{"formula": "Ba6Ti3Te2O18(0001)", "sg": "R-3m", "xc": "r2SCAN", "VBM depth below vacuum [eV]": 4.88}
{"formula": "CsKAgNbS4", "sg": "C2/c", "xc": "r2SCAN", "magnetic moment per atom [μB per atom]": 0.00}
{"formula": "C3F4(111)", "sg": "Pbcn", "xc": "r2SCAN+rVV10", "surface energy σ [J/m²]": 0.16}
{"formula": "NiZn3", "sg": "P63/mmc", "xc": "r2SCAN", "G-modulus [GPa]": 48, "modulus of elasticity in tension [GPa]": 129}
{"formula": "cesium bismuth oxide (Cs3BiO)", "sg": "P3_1", "xc": "r2SCAN+rVV10", "G-modulus [GPa]": 7, "modulus of elasticity in tension [GPa]": 17}
{"formula": "tantalum chromium nitride (Ta3Cr3N)", "sg": "Fd-3m", "xc": "r2SCAN", "ΔH_f [eV per atom]": -0.41}
{"formula": "MnSi15N32", "sg": "R-3", "xc": "r2SCAN", "remark": "the magnetic order is undecided", "magnetic moment per atom [μB per atom]": 0.06}
{"formula": "NaTiSi2O6 pyroxene(100)", "sg": "C2/c", "xc": "r2SCAN", "remark": "perhaps lowered by a distortion", "surface energy σ [J/m²]": 1.10}
{"formula": "LaScS3", "sg": "Pnma", "xc": "r2SCAN", "ΔH_f [eV per atom]": -2.37}
{"formula": "TaW5Si2", "sg": "Pmma", "xc": "r2SCAN", "G-modulus [GPa]": 154, "modulus of elasticity in tension [GPa]": 389}
{"formula": "beryllium niobium nitride (Be3NbN3)", "sg": "P-6m2", "xc": "r2SCAN", "crystallographic density D_x [g cm⁻³]": 4.84, "energy above the lowest-energy combination of other phases [meV per atom]": 19, "cohesive energy of the solid [eV per atom]": 5.82}
{"formula": "NiSbAsO4", "sg": "Pbam", "xc": "r2SCAN+U", "bulk modulus [GPa]": 63}
{"formula": "MoO3-II", "sg": "P21/m", "xc": "r2SCAN+rVV10", "crystallographic density D_x [g cm⁻³]": 4.84, "energy above the lowest-energy combination of other phases [meV per atom]": 25, "cohesive energy of the solid [eV per atom]": 5.68, "measured": "MoO3 (Pnma): density = 4.696 g/cm³ (299 K); MoO3 (orthorhombic, Pnma): cohesive energy = 2136 kJ/mol (atomization energy at 0 K)"}
{"formula": "rubidium copper iodide (RbCu2I3)", "sg": "Pnma", "xc": "r2SCAN+rVV10", "G-modulus [GPa]": 8, "modulus of elasticity in tension [GPa]": 22}
{"formula": "LiFeO2", "sg": "P63mc", "xc": "HSE06", "largest atomic magnetic moment [μB]": 4.03, "magnetization [T]": 0.00, "ferromagnetic stabilization energy relative to the lowest competing magnetic order [meV per magnetic atom]": -2, "measured": "LiFeO2 (tetragonal, I41/amd): ordered moment = 4.5 μB (for Fe, 77 K)"}
{"formula": "Li3Cu12InTi4Te16", "sg": "I-43m", "xc": "r2SCAN", "ΔH_f [eV per atom]": -0.47}
{"formula": "ordered In0.5Al0.5Sb", "sg": "Pmc2_1", "xc": "r2SCAN+rVV10", "atomic volume [Å³/atom]": 31.7}
{"formula": "Pt3Cd7 intermetallic", "sg": "Imm2", "xc": "r2SCAN", "atomic volume [Å³/atom]": 22.0}
{"formula": "copper manganese nitride (Cu2MnN2)", "sg": "R-3m", "case": "double counting: following, kelvin: 600", "xc": "r2SCAN+DMFT at 600 K, paramagnetic", "E_g (DMFT, paramagnetic) [eV]": 0.0, "largest instantaneous local magnetic moment along one axis from DMFT [μB]": 2.49}
{"formula": "cubic BaZrO3", "sg": "Pm-3m", "case": "no spin", "xc": "r2SCAN", "calculated minimum direct band gap [eV]": 3.95, "measured": "BaZrO3 (cubic perovskite, Pm-3m): smallest direct gap = 4.86 eV (UV-visible transmittance)"}
{"formula": "rubidium hafnium boride (RbHf12B27)", "sg": "P6/mmm", "xc": "r2SCAN", "ΔH_f [eV per atom]": -0.91}
{"formula": "ordered In0.5Al0.5F2", "sg": "P4/mbm", "xc": "r2SCAN+rVV10", "ΔH_f [eV per atom]": -3.19}
{"formula": "Rb2Zn2ThSeS4", "sg": "Cmcm", "case": "start: r²SCAN", "xc": "GW (G0W0 from r2SCAN)", "calculated electronic band gap [eV]": 2.89}
{"formula": "titanium niobium carbide (Ti3NbC4)", "sg": "Cmmm", "xc": "r2SCAN", "atomic volume [Å³/atom]": 10.5}